Simulation summary

RuCo2NiAl4 (space group P4/mmm), -2.4% biaxial strain in the (100) plane | PBEsol | atomic volume 11.6 Å3/atom
hexagonal MoSi2, -1.5% strain applied along the [11-20] axis | PBEsol | atomic volume 13.1 Å3/atom [measured: unstrained MoSi2 (I4/mmm): volume 13.42 Å³/atom (diffraction)]
LiSc2BiO6 (space group R3, no. 146), (0001)-plane biaxial strain: -0.75% | BEEF-vdW | atomic volume 12.3 Å3/atom
MoN (space group Pnma, no. 62), -2.4% strain applied along the [001] axis | r2SCAN | atomic volume 10.0 Å3/atom [measured: unstrained MoN (P63mc): volume 10.01 Å³/atom (diffraction)]